With vdW-DF-cx, we obtain for monoclinic InSe a lowest Γ-point phonon frequency excluding acoustic modes (imaginary reported as negative) of 48.01 cm⁻¹.
Calculations on Ga<sub>3</sub>P<sub>2</sub>As [I-4m2] with GW (G₀W₀@PBE) yield a computed band gap E<sub>g</sub> of 1.95 eV.
With MACE-MPA-0 (machine-learned potential), we obtain for LiCdPO<sub>4</sub> [I-4] (-0.8% biaxial strain in the (110) plane) a cell volume per atom of 13.7 Å^3/atom. When unstrained LiCdPO4 (Pna21) is measured, the volume is 11.54 Å³/atom (diffraction).
Calculations on YGaN<sub>2</sub> [P4/mmm] with PET-MAD-S 1.6 (machine-learned potential) yield a C<sub>44</sub> of 113.7 GPa, a VRH Poisson's ratio of 0.227, a longitudinal sound velocity v<sub>l</sub> (polycrystalline) of 7.398 km s⁻¹, a v<sub>t</sub> (polycrystal) of 4.397 km s⁻¹ and a Debye temperature Θ<sub>D</sub> from the average sound velocity of 623.8 K.
Calculations on CdZnSSe [P3m1] (+3% biaxial strain in the (11-20) plane) with DFT (LDA) yield a CBM effective mass of 0.08 m_e.
With TPSS, we obtain for NaCl-type NaH a CBM effective mass of 0.48 m_e.
Calculations on GeSiO<sub>4</sub> [Cmmm] (+3% biaxial strain in the (001) plane, other dimensions held) with PBE0@PBE yield a computed direct band gap of 5.129 eV.
With rev-vdW-DF2, we obtain for InBNAs [P3m1] (at 0.5 GPa) a change in cell volume of -1.041 %.
Calculations on YSc<sub>6</sub>GaN<sub>8</sub> [Pm] with SevenNet-l3i5 (machine-learned potential) yield a ΔE<sub>f</sub> of -1.65 eV per atom.
Calculations on 6H-SiC [P6<sub>3</sub>mc] with GW (G₀W₀@PBEsol) yield a computed direct band gap of 4.059 eV. In the lab, SiC (3C, F-43m) shows a smallest direct gap of 6.0 eV (298 K).
Calculations on KMgP [P4/nmm] (-3% biaxial strain in the (110) plane) with GW (G₀W₀@PBE) yield a computed direct band gap of 3.043 eV.
Calculations on LuAgPF [R3m] with PET-MAD-S 1.6 (machine-learned potential) yield a cell volume per atom of 16.5 Å^3/atom.
Calculations on Pt<sub>4</sub>S<sub>3</sub>Se<sub>3</sub>Te<sub>2</sub> [Pm] with PBE+D3(BJ) yield a cell volume per atom of 20.0 Å^3/atom.
Calculations on CuPt-ordered In<sub>2</sub>AsSb [R3m] with PET-OMat-S (machine-learned potential) yield a cell volume per atom of 33.1 Å^3/atom.
With RPBE, we obtain for AsNbSe<sub>4</sub> [Cmmm] (on the lattice of SbNbSe4) a total density of states (TDOS) at E<sub>F</sub> of 0.281 states/eV per atom.
Calculations on Ba<sub>2</sub>ZrTiO<sub>6</sub> [P4/mmm] (+0.5% biaxial strain in the (100) plane) with DFT-PBEsol yield a lowest Γ-point phonon frequency excluding acoustic modes (imaginary reported as negative) of -294.9 cm⁻¹.
With DFT-r2SCAN, we obtain for Ba2ZrPbO6 [Fm-3m] a lowest Γ-point phonon frequency excluding acoustic modes (imaginary reported as negative) of -78.75 cm⁻¹.
Calculations on MnTe [P6<sub>3</sub>/mmc] (at 4 GPa) with DFT (LDA) yield a cell volume per atom of 16.6 Å^3/atom. Experiment gives MnTe (Fm-3m) at ambient pressure a volume of 26.73 Å³/atom (diffraction).
Calculations on Rb<sub>2</sub>PtC<sub>2</sub> [P-3m1] with DFT-r2SCAN (remark: without LO-TO splitting) yield a highest-frequency Γ mode without LO–TO splitting of 1826 cm⁻¹. Experimentally, it has a highest zone-centre phonon of 1833 cm⁻¹ (powder, Raman).
Calculations on FePtCo<sub>6</sub> [P4/mmm] with LAK yield a magnetic moment of 1.81 μB/atom.
With DFT-PBE, we obtain for WCrN<sub>2</sub> [P3m1] (on the lattice of WMoN2) a magnetic moment of 0.48 μB/atom.
Calculations on a sheet of FeSe (+2% uniaxial strain along a shortest lattice vector) with MACE-MPA-0 (machine-learned potential) yield an energy difference ΔE with respect to the unstrained lattice of 1.028 meV/atom and a uniaxial stress as force per unit width (positive for tension) of 0.520 N/m.
With DFT-r2SCAN, we obtain for L12 NbZn<sub>3</sub> [Pm-3m] an electronic density of states near the Fermi level (within about 0.2 eV) of 0.328 states/eV per atom and an average v<sub>F</sub> of 5.750 10⁵ m/s.
With SCAN, we obtain for HfWCN [R3m] (remark: doubtful: it includes the strain energy of another functional's geometry) a ΔE<sub>f</sub> of -0.73 eV per atom.